First-principles data

r²SCAN gives AuAg3Se2 (space group R-3c, #167) a heat of formation of -0.1 eV atom⁻¹. Experiment gives AuAg3Se2 (I4132) a formation enthalpy of -77.17 kJ/mol (powder, 298.15 K, EMF of solid-state galvanic cells). r²SCAN gives K4Na2PBi (space group P-6m2, #187) a heat of formation of -0.4 eV atom⁻¹. rev-vdW-DF2 predicts that Ge5SSeTe3 (space group R3m) (remark: doubtful: it includes the strain energy of another functional's geometry) has a heat of formation of 0.0 eV atom⁻¹. r²SCAN gives CdK2FCl3 (space group Immm, #71) a heat of formation of -2.1 eV atom⁻¹. PBEsol gives SnGe4Si (space group Imm2, #44) a heat of formation of 0.1 eV atom⁻¹. HSE06 gives Al2MoW5 (space group P-4m2, #115) a heat of formation of -0.1 eV atom⁻¹. PBEsol predicts that Hf4AlN2Te (space group P-6m2) has a heat of formation of -1.1 eV atom⁻¹. LDA predicts that CdHg4STe4 (space group Imm2) (remark: doubtful: it includes the strain energy of another functional's geometry) has a heat of formation of -0.2 eV atom⁻¹.